First-principles data

Within r2SCAN meta-GGA, GaHf$_{3}$Ru$_{2}$ (space group P4/mmm) (remark: doubtful) is found to have a unit cell dimension c of 9.785 Å.

CdF$_{6}$Pb (space group R-3) was studied in DFT-LDA, where its formation energy from the elements equals -2.1 eV per atom.

NbSe$_{4}$Zr (space group P2/m) was studied in vdW-DF-cx, where its formation energy from the elements equals -1.1 eV per atom.

BaRhAu2 (space group R-3m) (on the lattice of BaRhCu2) was studied in BEEF-vdW, where its theoretical bandgap energy equals 0.0 eV.

Within HSE06+D3, C$_{2}$INO (space group P-1) (under an applied pressure of 2 GPa) (remark: without LO-TO splitting) is found to have an ω$_{max}$(Γ) of 2372 cm-1.

Within r2SCAN+SOC, PS$_{3}$Sb$_{2}$Sc$_{6}$ (space group C2/m) (fixed Sc$_{6}$As$_{2}$PS$_{3}$ cell) is found to have an average DOS within approximately ±0.4 eV of the Fermi level of 0.380 states/eV per atom.

CeNi2B2C (space group I4/mmm) was studied in r2SCAN meta-GGA, where its volume per atom equals 11 Å³ per atom.

Within HSE06 hybrid DFT, SiWZr (space group Fmmm) is found to have a volume per atom of 16 Å³ per atom.

Within r2SCAN meta-GGA, K3WO3F3 (space group R3) is found to have a minimum optical phonon frequency ω$_{min}$ at the Γ point (imaginary modes negative) of 72.56 cm-1, an orientationally averaged electronic relative permittivity ε$_{r}$,∞ of 2.354, a direction-averaged n(0) of 1.534 and a double refraction (n$_{e}$ − n$_{o}$) of -0.064.

Within r2SCAN-L, Al$_{2}$H$_{2}$Sr (space group P-3m1) (fixed SrGa$_{2}$H$_{2}$ cell) is found to have a theoretical bandgap energy of 0.0 eV.

BaBrPSr (space group R3m) was studied in HSE06 hybrid DFT, where its formation energy from the elements equals -1.7 eV per atom.

AlBInP$_{3}$ (space group Cm) was studied in DFT (PBEsol), where its electron effective mass equals 0.34 m_0.

CdTe$_{4}$Zn$_{3}$ (space group Amm2) was studied in bond-order (force field), where its ΔH$_{mix}$ relative to ZnTe (P42/mnm) and CdTe (P42/mnm) equals 12.41 meV atom⁻¹.

Within rVV10, Ca$_{2}$F$_{7}$K$_{3}$ (space group I4/mmm) is found to have an electron effective mass of 0.57 m_0.

Within DFT (PBEsol), Al$_{3}$CuY$_{3}$Zn$_{2}$ (space group P-62m) is found to have a B$_{0}$ of 84 GPa.

Within DFT (PBEsol), Au$_{3}$Cu$_{2}$In (space group P-6m2) (remark: without LO-TO splitting) is found to have an ω$_{max}$(Γ) of 217 cm-1.

Au$_{2}$InPd (space group I-4m2) was studied in PET-OMAD-S (machine-learned potential), where its G$_{Hill}$ equals 27.97 GPa, its aggregate Young's modulus Y (VRH) equals 78.89 GPa, its total energy with respect to the P4/mmm structure equals 4.11 meV atom⁻¹, its Poisson's ratio (Voigt–Reuss–Hill average) equals 0.410, its polycrystalline longitudinal sound velocity equals 3.494 km/s and its polycrystalline shear wave velocity equals 1.363 km/s.

Within r2SCAN meta-GGA, Mo$_{2}$V$_{3}$ (space group R-3m) (remark: doubtful) is found to have an in-plane Drude plasma frequency of 5.435 eV.

Ge$_{5}$Se$_{5}$SnTe (space group P3m1) was studied in r2SCAN meta-GGA, where its cell parameter a equals 4.010 Å, its unit cell dimension c equals 21.69 Å, its ρ equals 5.521 g/cm^3 and its average nearest-neighbor distance equals 2.694 Å.

Within DFT-LDA, B$_{5}$NP$_{3}$Sb (space group R3m) (remark: doubtful: it includes the strain energy of another functional's geometry) is found to have a formation energy from the elements of 0.0 eV per atom.

RhSn$_{2}$ (space group I4/mcm) (biaxially strained by +2% in the (001) plane) was studied in HISS, where its volume per atom equals 20 Å³ per atom. Experiment gives unstrained RhSn2 (I4/mcm) a volume of 19.37 Å³/atom (diffraction).

Within DFT (PBEsol), BaF$_{2}$Sr (space group R-3m) (+3% biaxial strain parallel to (0001), zero out-of-plane strain) is found to have an average DOS within approximately ±0.2 eV of the Fermi level of 0.277 states/eV per atom, a mean Fermi speed of 2.620 10⁵ m/s, an energy difference ΔE with respect to the unstrained lattice of 12.43 meV atom⁻¹ and a mean in-plane stress σ$_{∥}$ (positive = tensile) of 2.249 GPa.

Ni5AuPd2 (space group Cmmm) was studied in EAM (force field), where its B$_{0}$ equals 140 GPa.

Within LAK, AuCuSr$_{4}$ (space group P4/mmm) is found to have an average DOS within approximately ±0.2 eV of the Fermi level of 1.056 states/eV per atom.